Computed values

NiFeMn in #156, (11-20) facet, 3.6 Å thick by SevenNet-l3i5 (machine-learned potential) -> surface energy 2.20 J/m²
Zn4S3Se in #156, (11-20) facet, 5.7 Å thick by revPBE -> ionization potential 5.98 eV
Ge3C in #156, (11-20) facet, 5.4 Å thick by PBEsol -> density of states within about 0.2 eV of the Fermi level 0.266 states/eV per atom
ZrHfS2Te2 in #6, V_Hf^0 defect (site 2 of 2), vs. pure elements, 24 atoms/cell by LDA (remark: doubtful: it includes the strain energy of another functional's geometry) -> formation energy 4.87 eV
löllingite-type ruthenium diarsenide by PW91 -> calculated widest gap near the Fermi level 0.479 eV, calculated gap between filled and empty levels 0.479 eV [experiment: optical gap 0.8 eV (300 K, direct, approximate)]
NiCo5Fe6 in #65 by PET-OMat-S (machine-learned potential) -> lowest optical phonon at the zone centre (negative if imaginary) 69.45 cm⁻¹
Co3Ru in Pm-3m by PET-OMat-S (machine-learned potential) -> volume 11.5 Å³ per atom
tantalum disulphide (TaS2) in #166, free-standing 2D crystal, thickness of 3 layers by vdW-DF-cx -> cleavage energy 0.51 J/m²
TeSe5 in #1, Se_Te^0 defect, in the tellurium-rich limit, using a cell of 30 atoms by PBE -> formation energy 0.05 eV
MoHfC in #156, (11-20) facet, 4.7 Å thick by PBEsol (remark: doubtful: it includes the strain energy of another functional's geometry) -> surface energy 2.89 J/m²
gallium monophosphide (GaP), (110) facet, 5.8 Å thick by PBEsol -> calculated band gap 0.30 eV [experiment: bulk GaP (F-43m): band gap 2.2 eV (surface-barrier photoresponse)]
ZnHgCdTe3 in #44, (100) facet, 4.5 Å thick by HSE06@PBE -> calculated band gap 2.33 eV
MnCoP2 in #31 by PET-OMat-S (machine-learned potential) -> formation energy -0.64 eV per atom
Bi2Sb2S3TeSe2 in #6 by SevenNet-0+D3(BJ) (machine-learned potential) -> formation energy -0.32 eV per atom
GeIn2Te4, free-standing 2D crystal by LDA -> density of states within about 0.4 eV of the Fermi level 0.314 states/eV per atom
Si7C in P-43m by optB88-vdW -> volume 17.6 Å³ per atom
TiHf2WO8 in #21 by PBEsol -> mean distance from Hf to its 6 nearest neighbours 2.063 Å
AgNi2Pt6Fe3 in #12 by EAM (force field) -> volume 13.2 Å³ per atom
titanium orthosilicate (TiSiO4) in #65, (100) facet, 15.7 Å thick by PBE -> surface energy 0.62 J/m²
MoGeO4 in Cmmm, (010) surface, 10.1 Å film by SevenNet-0 (machine-learned potential) (remark: not the ground state) -> surface energy 0.72 J/m²
ZrHfSr2O6 in #87 by PBEsol -> calculated band gap 3.76 eV
GeSi2N4 in #6, Al_Ge defect (site 1 of 2), 1-in-4 replacement by SevenNet-0 (machine-learned potential) -> substitution energy -1.49 eV
AlGaInAs3 in #44, (010) facet, 8.3 Å thick by HSE06@PBE -> calculated smallest direct gap 1.725 eV
Nb2SC in #44, (010) facet, 7.9 Å thick by BLYP (remark: doubtful: it includes the strain energy of another functional's geometry) -> surface energy 1.83 J/m²